First-principles data

DFT (r2SCAN) run on LiScPb2O6 in R3, -0.8% uniaxial strain along [11-20] finished: calculated direct band gap = 1.561 eV
DFT (r2SCAN) run on Li2O in P42/mnm, +2% biaxial strain in the (001) plane finished: calculated direct band gap = 3.974 eV
hybrid DFT (HSE06) run on Pb3HgS3Te in Pmm2 finished: calculated direct band gap = 0.929 eV, reciprocal of the direction-averaged inverse hole effective mass = 0.162 mₑ
HSE06+D3(BJ) run on monoclinic TeO₂ in #15 finished: calculated direct band gap = 4.859 eV; vs experiment: TeO2 (alpha-TeO2 (paratellurite), P41212): smallest direct gap 3.79 eV (powder, diffuse reflectance spectroscopy)
HSEsol run on rhombohedral InSe, -3% biaxial strain parallel to (0001) finished: calculated direct band gap = 1.641 eV; vs experiment: unstrained InSe (rhombohedral, R3m): smallest direct gap 1.35 eV
r²SCANh run on cubic ScAuGe in #216, under uniaxial strain of +1.6% in the [111] direction finished: calculated direct band gap = 1.226 eV
HISS run on trigonal Cd₂HgSTe₂ in #156 finished: calculated direct band gap = 0.719 eV
DD-r²SCANH run on MgZn5S6 in P3m1 finished: calculated direct band gap = 4.127 eV
DD-r²SCANH+SOC run on GaAl2P3 in C2221 finished: calculated direct band gap = 2.495 eV
hybrid DFT (HSE06) run on orthorhombic Sr₂CdAsSb in #36 finished: calculated direct band gap = 0.958 eV
DD-r²SCANH run on ZnCdSn2P3As in P1, +1% biaxial strain in the (001) plane finished: calculated direct band gap = 1.089 eV
hybrid DFT (HSE06) run on trigonal BaCa₂S₃ in #164, constrained to the BaSr₂S₃ lattice finished: calculated direct band gap = 3.846 eV
SG4 run on monoclinic Ba₂LaAsO₆ in #12 finished: calculated direct band gap = 3.916 eV
MGGAC run on CdAlSiN3 in P21 finished: calculated direct band gap = 3.671 eV
vdW-DF3-opt2 run on tetragonal Ca₂Na₂SeTeF₂ in #99 finished: calculated direct band gap = 1.899 eV
HSE06+D3(BJ) run on monoclinic PtCl₃I in #12, +2.4% biaxial strain parallel to (001) finished: calculated direct band gap = 1.254 eV
DD-RSH-CAM run on cubic ordered Mg₀.₇₅Hg₀.₂₅S in #215, at a pressure of 3 GPa finished: calculated direct band gap = 3.744 eV
DD-r²SCANH run on TaPtTl in F-43m finished: calculated direct band gap = 1.416 eV
MN15-L run on cubic Li₃N in #221 finished: calculated direct band gap = 1.796 eV
hybrid DFT (HSE06) run on InGa5Sb6 in R3 finished: calculated direct band gap = 0.502 eV, reciprocal of the direction-averaged inverse hole effective mass = 0.087 mₑ
HSE12 run on antifluorite Mg₂Si, strained +3% in shear between [001] and [110] finished: calculated direct band gap = 2.614 eV; vs experiment: unstrained Mg2Si (Fm-3m): smallest direct gap 2.17 eV
hybrid DFT (HSE06) run on hexagonal CaZnOS in #186, under uniaxial strain of +1.5% in the [112̄0] direction finished: calculated direct band gap = 4.001 eV; vs experiment: unstrained CaZnOS (hexagonal, P63mc): band gap 3.7 eV
r²SCAN+rVV10 run on tetragonal ordered Sn₀.₈Ge₀.₂Te in #79, strained +3.38% in shear between [100] and [001] finished: calculated direct band gap = 0.310 eV
DD-RSH-CAM run on wolframite-type ScNbO₄ in #13 finished: calculated direct band gap = 6.335 eV; vs experiment: band gap 4.8 eV (monoclinic wolframite-type, powder, UV-vis diffuse reflectance)